First-principles data

Compound; Symmetry; System; Theory; Remark; Volume [Å³ per atom]; expt.
wurtzite GaP; P6_3mc; pressurized to 2 GPa; GFN1-xTB (tight binding); -; 21.9; GaP (F-43m) at ambient pressure: volume 20.24 Å³/atom (diffraction)
PdAgCuO4; Imma; -; r2SCAN; -; 11.8; -
AuCu2Al; F-43m; -; PET-OMAD-S (machine-learned potential); -; 13.5; -
GaAl3B2N6; P3m1; pressurized to 10 GPa; PET-OMat-S (machine-learned potential); -; 8.9; -
CoB; I4_1/amd; -; MACE-MPA-0 (machine-learned potential); -; 7.9; CoB (Pnma): volume 7.86 Å³/atom (diffraction)
NaAgF2; Pmma; -; r2SCAN; -; 13.8; -
Ti7CoCu8; Pmm2; +1.5% uniaxial strain along [001]; PBEsol; -; 13.5; -
C3H3BrN2O3; P2_1/m; pressurized to 6 GPa; r²SCAN+D3(BJ); -; 9.3; -
TlSeO2F; P21/m; -; r2SCAN; -; 19.6; -
B2 CsBr; -; -2.4% (110) biaxial strain; r2SCAN; -; 39.2; -
LiYI4; C2/m; -; r²SCAN+D3(BJ); -; 37.5; -
GaB2Sb3; Imm2; -; HSE06; -; 21.1; -
Sr2Ga2Bi; Cmmm; +2% biaxial strain in the (001) plane; r2SCAN; -; 30.1; -
Mg2Co2Ga3; C2/m; -2% (001) biaxial strain; r2SCAN; -; 14.8; -
Fr3HCl2; P-3m1; -; PET-MAD-S 1.6+D3(BJ) (machine-learned potential); -; 38.7; -
Ca2Pt2Ga; Immm; -; HISS+SOC; -; 21.2; -
LaNiO3; R-3c; under uniaxial strain of -1.2% in the [1-100] direction; HSE06; doubtful: the cells may differ in a second way, such as a distortion that only some of them made, so their differences needn't come from the stated change; 11.0; unstrained LaNiO3 (R-3c): volume 11.25 Å³/atom (diffraction)
Cs3RbSe2; P-4m2; -; SCAN+rVV10; -; 47.4; -
KNaPH; P3m1; -1.5% uniaxial strain along [11-20]; r2SCAN; -; 22.8; -
Sn2VSe4Te2; P3m1; -; rev-vdW-DF2; -; 25.5; -
PtZr3S6Se2; R-3m; -; MACE-MPA-0+D3(BJ) (machine-learned potential); -; 22.4; -
Cs2AgBiBr6; Fm-3m; -; LDA; -; 33.3; -
MgCd2SnO4; Imm2; pressurized to 5 GPa; r2SCAN; -; 14.2; -
Ba4Au4AsPBi2; P-6m2; -; SevenNet-0 (machine-learned potential); -; 31.0; -